Simulation summary

When Rh₂SnBi (Pmc2₁) is calculated with r2SCAN, the single-crystal elastic constant C44 is 77.8 GPa, the single-crystal elastic constant C55 is 87.4 GPa and the single-crystal elastic constant C66 is 51.1 GPa.
We ran r2SCAN on BaPtPb3 (I4mm) and found that its mean atomic volume is 30 Å³/atom.
We ran r²SCAN+rVV10 on LaAgSnTe₃ (Cmcm) and found that its electron effective mass along b is 0.31 m₀, its effective electron mass in the a direction is 0.39 m₀ and its electron mass parallel to the c-axis is 0.60 m₀.
When ordered Ba₀.₈₁₂₅Ca₀.₁₈₇₅ (Amm2) is calculated with r2SCAN, the first-neighbor distance r(Ca–Ca) is 4.21 Å, the first-neighbor distance r(Ba–Ba) is 4.28 Å and the minimum Ba–Ca interatomic distance is 4.30 Å.
We ran r2SCAN on Ag₃PS₃ (C2/c) and found that its effective mass mn* for electrons 15° away from the a axis is 0.50 m₀, its electron mass 15° off the ab-plane normal is 0.85 m₀ and its electron effective mass along b is 2.2 m₀.
We ran r2SCAN on BaMgCu (I4/mmm) and found that its colour parameter L* is 83, its a* (CIELAB colour) is 2, its b* is 3 and its C* (CIELAB color) is 3.
When RaFeF₆ (C2/m) is calculated with r²SCAN+U shifted to the HSE06 gap, the principal refractive index at 589 nm (33° from a) is 1.83, the RI at 589 nm (46° from the c axis) is 1.86 and the refractive index nb at 589 nm is 1.88.
When KAgTiBr₆ (P3̄1c) is calculated with r²SCAN+rVV10, the electron effective mass in the ab plane is 3.6 m₀ and the electron mass parallel to the c-axis is 9.2 m₀.
When Na₂ThTeO₆ (R3̄) is calculated with r2SCAN, the electron effective mass is 0.91 m₀.
When W7Mo (Im-3m) is calculated with r2SCAN, the calculated bandgap energy is 0.0 eV.
We ran r2SCAN on Ba₂AlTaO₆ (R3̄m) and found that its minimum Al–O interatomic distance is 1.92 Å, its minimum Ta–O interatomic distance is 1.95 Å and its minimum Ba–O interatomic distance is 2.75 Å.
When TiV₂S₄ (C2/m) is calculated with r2SCAN, the average volume of titanium atoms by Bader partitioning is 9.2 Å3, the average volume of vanadium atoms by Bader partitioning is 10.0 Å3 and the average volume of sulfur atoms by Bader partitioning is 22.6 Å3.
When CoCuZnGa (P4mm) is calculated with r2SCAN (remark: metallic, and in good metals electrons carry most of the heat), the B/G ratio is 2.51, the longitudinal sound velocity vL is 5.01 km/s, the vt is 2.56 km/s, the average acoustic velocity is 2.87 km/s, the Debye temperature (ΘD) is 370 K and the minimum lattice contribution to the thermal conductivity is 1.1 W/m·K.
When Ho₂Co₂Al (Immm) is calculated with r2SCAN, the bulk resistivity times mean free path along the axis where the product is largest is 24.5 ×10⁻¹⁶ Ω m².
When Mg5Pd4Au (P4/mmm) is calculated with r2SCAN, the DOS at EF is 0.35 per eV per atom.
When SrY₄Al₅ (P4/mmm) is calculated with r2SCAN, the G is 33.5 GPa, the Young's modulus is 83.7 GPa, the Poisson ratio (ν) is 0.25, the volumetric mass density is 3.89 g/cm3, the K is 55.9 GPa and the universal anisotropy is 3.6.
When Ca₃SbP (Pmmn) is calculated with r²SCAN+rVV10, the mean atomic volume is 29 Å³/atom.
When Mg₄FeO₅ (P1̄) is calculated with r²SCAN+U, the E_form is -2.7 eV/atom.
When YZrPSe (R3m) is calculated with r2SCAN, the colour parameter L* is 65, the a* (CIELAB colour) is 10, the b* is 10 and the C* (CIELAB color) is 14.
When Cu3CrF8 (C2) is calculated with r²SCAN+U, the magnetization is 0.075 T and the spin polarization at EF is 100 %.
When Cs₃SrPb₂F₉ (P3̄m1) is calculated with r2SCAN, the E_form is -3.0 eV/atom.
When Cs₂WO₄ (Pnma) is calculated with r2SCAN, the electron effective mass along b is 0.48 m₀, the electron mass parallel to the c-axis is 0.54 m₀ and the effective electron mass in the a direction is 0.68 m₀.
We ran r2SCAN on Sc₄ZrN₅ (Immm) (remark: metallic, and in good metals electrons carry most of the heat) and found that its κel at 300 K from the Wiedemann–Franz relation is 46 W/m·K, its B/G ratio is 1.29, its longitudinal sound velocity vL is 9.62 km/s, its vt is 5.94 km/s, its average acoustic velocity is 6.55 km/s, its Debye temperature (ΘD) is 864 K and its minimum lattice contribution to the thermal conductivity is 2.3 W/m·K.
When Zr₂Cu₇ (C2/m) is calculated with r2SCAN, the electric field gradient Vzz at Zr is 2.43 ×10²¹ V/m², the electric field gradient asymmetry η at the zirconium nucleus is 0.78, the Zr NQCC (absolute value) is 10.4 MHz and the highest zero-field quadrupole resonance frequency of the Zr nuclei is 2.84 MHz.
When Ca₂Ni₄Ge₃ (Cmce) is calculated with r2SCAN, the bulk resistivity times mean free path along the axis where the product is largest is 17.0 ×10⁻¹⁶ Ω m².
When Na₃CoIn₃O₈ (R3̄m) is calculated with r²SCAN+U, the minimum Co–O interatomic distance is 1.93 Å, the minimum In–O interatomic distance is 2.16 Å and the minimum Na–O interatomic distance is 2.39 Å.
We ran r²SCAN+rVV10 on Sr₂Sn(OH)₈ (P2₁/c) and found that its single-crystal elastic constant C46 is 2.0 GPa.
We ran r2SCAN on BaCd₂Ge₂ (I4/mmm) and found that its colour parameter L* is 76, its a* (CIELAB colour) is -1, its b* is 0.00 and its C* (CIELAB color) is 1.
When Sc₇Rh₃ (P6₃mc) is calculated with r2SCAN, the magnetization is 0.017 T and the spin polarization at EF is 0.0 %.
When K2Pr4O2Cl9 (P21/m) is measured, the volume is 25.20 Å³/atom (diffraction). We ran r²SCAN+rVV10 on K₂Pr₄O₂Cl₉ (P2₁/m) and found that its mean atomic volume is 25 Å³/atom.
When ordered Cd₀.₈Zn₀.₂O (R3m) is calculated with r2SCAN, the hole effective mass in the ab plane is 1.7 m₀ and the mh* (∥ c) is 11 m₀.
When MgAu₇Ga₂Bi₂ (C2/m) is calculated with r2SCAN, the bulk resistivity times mean free path along the axis where the product is largest is 25.4 ×10⁻¹⁶ Ω m².